Calculated properties

BaTiS3 (space group Cmc21) by PBE -> ΔEf -1.70 eV per atom
Cr₃SiN (space group Cmcm, No. 63) by r²SCAN -> ΔEf -0.40 eV per atom
RbPO₃ (space group R3m, No. 160) by HSE06 -> ΔEf -2.32 eV per atom [experiment: RbPO3 (P21/c): formation enthalpy -1237 kJ/mol, or -2.565 eV/atom (298.15 K, National Bureau of Standards evaluation of decomposition pressures)]
CsCl-type IrGa by r²SCAN -> ΔEf -0.43 eV per atom [experiment: formation enthalpy -86.6 kJ/mol, or -0.4488 eV/atom (298 K, direct synthesis calorimetry)]